Q: What does r2SCAN+rVV10 give for ReCl2F6 (space group Pc, monoclinic)?
A: The Re local moment is 0.43 μ_B.

Q: What does r2SCAN+U give for β-V2Cu2O7?
A: The antiferromagnetic ordering temperature is 22 K, the mean-field transition temperature T_MF is 35 K, the asymptotic Curie temperature is -29 K, the energy width of the spin-wave spectrum is 19 meV, the largest spin-wave velocity is 9.4 km/s and the lowest spin-wave speed c_min is 2.3 km/s.
Experimentally, V2Cu2O7 (Fdd2) has a Néel temperature of 35 K (from the magnetisation, on a polycrystal).

Q: What does r2SCAN give for LaSc2Zr (space group Pmmm)?
A: The mean La Bader volume is 32.1 Å³, the mean Sc Bader volume is 19.7 Å³ and the mean Zr Bader volume is 36.6 Å³.

Task: estimate the r2SCAN result for PtRh (space group R-3m, rhombohedral).
Answer: ε_2^inter(0.5 eV) 168, ε_2^inter(0.75 eV) 76, ε_2^inter(1 eV) 55, ε_2^inter(1.25 eV) 45, ε_2^inter(1.5 eV) 40 and ε_2^inter(2 eV) 23

Task: estimate the r2SCAN result for SrHF3 (space group P2_1/c, monoclinic).
Answer: m_e* at 4° from the (100) plane normal 0.54 m_0, electron effective mass along [010] 0.59 m_0 and electron effective mass along a direction 4° from [001] 0.60 m_0

Task: estimate the r2SCAN result for Sc2Ti3Co2 (space group C2/m).
Answer: mean Sc Bader volume 12.9 Å³, mean Ti Bader volume 15.3 Å³ and mean Co Bader volume 23.2 Å³

Q: What does r2SCAN give for Zn3La2Ge (space group Fmmm, orthorhombic)?
A: The electronic DOS at the Fermi energy is 0.56 per eV per atom.

Task: estimate the r2SCAN result for Ag4Cl3F2 (space group C2/c, monoclinic).
Answer: average Ag Bader charge 0.75 e, average Cl Bader charge -0.53 e and average F Bader charge -0.71 e

Q: What does r2SCAN give for Y3MgNi8 (space group R3m)?
A: The hyperbolic bandwidth is 0.00 eV and the average interband ε₂ between 800 and 2500 nm is 52.

Task: estimate the r2SCAN result for Mn21Nb2B6 (space group Fm-3m, cubic).
Answer: PDOS(E_F) of niobium 4d orbitals per eV per atom of Nb 0.51, PDOS(E_F) of manganese 3d orbitals per eV per atom of Mn 0.66 and PDOS(E_F) of boron 2p orbitals per eV per atom of B 0.11

Q: What does r2SCAN give for InRh6Ti5 (space group P2/m, monoclinic)?
A: The mean Ti Bader volume is 9.6 Å³, the mean Rh Bader volume is 19.4 Å³ and the mean In Bader volume is 15.7 Å³.

Task: estimate the r2SCAN result for Al4Rh2Ni (space group R-3m, rhombohedral).
Answer: bulk modulus B_0 166 GPa

Q: What does r2SCAN shifted to the HSE06 gap give for Cd2GeSiP4 (space group I-4)?
A: The calculated absorption onset energy minus bandgap is 0.28 eV, the E_onset (direct absorption, α = 10/μm) is 2.73 eV, the absorption coefficient at 589 nm from direct transitions is 0.040 per μm and the ideal solar cell efficiency η (thickness L = 0.5 μm, direct absorption) is 14.7 %.

Task: estimate the r2SCAN result for Sr3CaTa2O9 (space group P21/c).
Answer: average Sr Bader charge 1.63 e, average Ca Bader charge 1.57 e, average Ta Bader charge 2.97 e and average O Bader charge -1.38 e

Q: What does r2SCAN+U give for Ca(VO)2(PO4)2·4H2O (space group P1, triclinic)?
A: The elastic modulus c44 is 22.9 GPa, the elastic modulus c55 is 27.0 GPa, the elastic modulus c66 is 39.1 GPa, the elastic modulus c14 is 0.9 GPa, the elastic modulus c15 is 1.0 GPa and the elastic modulus c16 is -0.5 GPa.

Task: estimate the r2SCAN result for Al3ZnZr2 (space group P6_3/mmc, hexagonal).
Answer: reflectivity (450 nm) 52 %, reflectivity (550 nm) 53 %, reflectivity (633 nm) 55 % and reflectivity (650 nm) 55 %